Simulation summary

- CaCN2 (R-3m): PET-OMAD-S (machine-learned potential) E_form -1.0 eV per atom [observed: formation enthalpy = -351 kJ/mol (at 298 K)]
- NbTaSnSe₆ (P3m1, trigonal): r²SCAN+rVV10 E_form -0.7 eV per atom